Simulation summary

| Compound | Space group | System | Method | Volume [Å³ per atom] | measured |
|---|---|---|---|---|---|
| Sr3GdRhO6 | R-3c | - | r²SCAN | 14.4 | - |
| YWN2 | P-1 | - | r²SCAN | 11.9 | - |
| CsGaP | P21/c | - | r²SCAN+rVV10 | 28.8 | - |
| K2ZrO3 | Pnma | - | HSE | 18.0 | volume 18.20 Å³/atom (diffraction) |
| Hg3TeS2 | C2 | - | r²SCANh | 28.5 | - |
| Ca2PtN2 | Immm | - | r²SCAN+rVV10 | 14.8 | - |
| N-phase NaNbO3 | - | - | HSE | 11.9 | volume 11.93 Å³/atom (84 K, diffraction) |
| CsFeAs | P4/nmm | - | r²SCAN+rVV10 | 26.6 | - |
| Ti2VSi2 | P4/mbm | - | r²SCAN | 14.5 | - |
| Sr4Sn11TaO16 | P1 | - | r²SCAN | 18.3 | - |
| Zr2CTe | P63/mmc | - | LDA | 17.3 | - |
| ScSbS3 | Pnma | - | r²SCAN+rVV10 | 23.0 | - |
| ScGeTe4 | Cmc21 | - | r²SCAN+rVV10 | 29.8 | - |
| InSnTe | R-3m | - | r²SCAN+rVV10 | 35.8 | - |
| NbPd2Te3 | P21/m | - | optB86b-vdW | 24.3 | - |
| BaAl2O4 | P212121 | - | r²SCAN | 14.9 | BaAl2O4 (P6322): volume 14.82 Å³/atom (diffraction) |
| CoOs3 | P63/mmc | - | r²SCAN | 13.1 | - |
| Sc36In18CN18 | P3m1 | spin polarisation off | r²SCAN | 17.0 | - |
| V4Pt2CN | P-3m1 | - | r²SCAN | 11.6 | - |
| HgP | C2/m | - | r²SCAN | 24.9 | - |
| CaRh2O4 | Pnma | - | HSE | 10.7 | volume 10.48 Å³/atom (diffraction) |
| Lu2Pd2Sn | P4/mbm | - | r²SCAN | 20.8 | - |
| Y3BiS6 | P21/m | - | r²SCAN+rVV10 | 22.1 | - |
| Rb3SnBr6 | R-3 | - | r²SCAN | 41.4 | - |